First-principles data

At the r2SCAN level, CoGa3 in P42/mnm shows a formation energy of -0.19 eV/atom. As measured, it has a formation enthalpy of -117.6 kJ/mol (powder, 298 K, direct synthesis calorimetry).

According to r2SCAN+rVV10, Ag5S3 in #2 has a formation energy of -0.07 eV/atom.

According to r2SCAN+rVV10, RuP3 in #15 has a formation energy of -0.55 eV/atom.

At the r2SCAN level, Ru2CuSi in #225 shows a formation energy of -0.22 eV/atom.

At the r2SCAN+U level, Ni5O8 in #166 shows a formation energy of -0.90 eV/atom.

According to r2SCAN, zinc-blende GeSi in #216 has a formation energy of 0.01 eV/atom.

At the r2SCAN level, Tb9Er9CrFe2Te6 in #189 shows a formation energy of -0.71 eV/atom.

According to r2SCAN+rVV10, Al2MoTe4 in #12 has a formation energy of -0.36 eV/atom.

According to r2SCAN+rVV10, Zn4PF5 in #63 has a formation energy of -1.97 eV/atom.

According to r2SCAN, SrCoPd in #11 has a formation energy of -0.36 eV/atom.

At the r2SCAN level, PdV2S4 in #12 shows a formation energy of -0.95 eV/atom.

According to r2SCAN, Ge2V3S6 in #148 has a formation energy of -0.89 eV/atom.

At the r2SCAN level, Ti2MnFeRuCu in #123 shows a formation energy of -0.28 eV/atom.

At the r2SCAN+U level, InCrO2 in R-3m shows a formation energy of -1.87 eV/atom.

According to r2SCAN+rVV10, Pb3Se4 in #12 has a formation energy of -0.49 eV/atom.

According to r2SCAN, Ti8MnCu7 in #99 has a formation energy of -0.10 eV/atom.

At the r2SCAN level, ScAlTiO5 in #2 shows a formation energy of -3.43 eV/atom.

According to r2SCAN, BaSr5As3 in #8 has a formation energy of -1.06 eV/atom.

According to r2SCAN, ZnHf2O5 in #36 has a formation energy of -3.23 eV/atom.

At the r2SCAN+rVV10 level, NbCo3P2 in #40 shows a formation energy of -0.70 eV/atom.

According to PBEsol, Fe3CuAl2 in #38 has a formation energy of -0.16 eV/atom.

At the r2SCAN+rVV10 level, Y2Zn2Se5 in #12 shows a formation energy of -1.50 eV/atom.

At the r2SCAN+U level, YCu3InTc3O12 in #148 shows a formation energy of -1.75 eV/atom.

According to r2SCAN+rVV10, Ga2RuOS2 in #4 has a formation energy of -0.88 eV/atom.